Calculated properties

## cubic NaLiSiH6 (F-43m)
GGA-PBE results
hole mass (harmonic mean over directions): 0.663 m_e
shear modulus (Hill average): 20.71 GPa
Young's modulus (Hill average): 50.50 GPa
elastic constant C11: 55.76 GPa
elastic constant C12: 17.13 GPa

## Ni (Fm-3m)
GGA-PBE results
density of states within about 0.2 eV of the Fermi level: 1.605 states/eV per atom
mean Fermi velocity: 2.928 10⁵ m/s
spin polarisation near the Fermi level: -78.96 %
largest spin moment on one atom: 0.648 μB
measured: ordered moment 0.6 μB (for Ni, reduced to saturation at 0 K)

## hexagonal TiSiC2 (P63mc)
SevenNet-l3i5 (machine-learned potential) results
remark: without LO-TO splitting
top optical phonon: 790 cm⁻¹

## calcium tin oxide CaSn3O4, isolated sheet, biaxial in-plane strain ε = +2%
r²SCAN results
calculated smallest direct gap: 2.329 eV

## tetragonal tin silicide SnSi11 (P-4m2)
PET-OMat-S (machine-learned potential) results
remark: without LO-TO splitting
top optical phonon: 493 cm⁻¹

## trigonal CdZnSSe (P3m1)
PBE+D3(BJ) results
volume: 23.8 Å³ per atom

## monoclinic scandium tantalum chloride ScTaCl8 (P2), biaxially strained by +2% in the (001) plane, cell otherwise fixed
r²SCAN+rVV10 results
remark: doubtful: it includes the strain energy of another functional's geometry
energy relative to the unstrained cell: 4.200 meV/atom

## rhombohedral scandium aluminum indium oxide ScAl2InO6 (R3)
GGA-PBE results
calculated smallest direct gap: 3.570 eV

## CdZnTe2 (R3m)
PBE+D4 results
volume: 31.7 Å³ per atom

## monoclinic lithium tantalum oxide Li5TaO5 (C2/m), +1.6% [100] uniaxial strain, lateral dimensions fixed
GGA-PBE results
remark: doubtful
hole mass (harmonic mean over directions): 1.847 m_e

## tetragonal mercury indium gallium telluride HgInGaTe4 (I-4)
GGA-PBE results
lowest optical phonon at the zone centre (negative if imaginary): 38.49 cm⁻¹

## cubic sodium rubidium fluoride Na3RbF4 (Pm-3m)
PBE+D3 results
energy of formation: -2.65 eV per atom

## cubic lithium oxide Li2O (Pn-3m)
HSE results
calculated band gap: 4.21 eV
measured: Li2O (Fm-3m): optical gap 6.6 eV (optical absorption)

## GeSi3C3Sn (P3m1)
rVV10 results
lattice constant a: 3.115 Å
lattice constant c: 13.93 Å
density: 4.420 g/cm³
mean distance to the nearest neighbour: 2.026 Å

## GeBi2Te4, isolated sheet, biaxial in-plane strain ε = +1.6%
optB88-vdW results
remark: doubtful
electron affinity: 5.26 eV

## silver subfluoride (Ag2F) (P-3m1)
GGA-PBEsol results
volume: 14.3 Å³ per atom
measured: volume 14.56 Å³/atom (diffraction)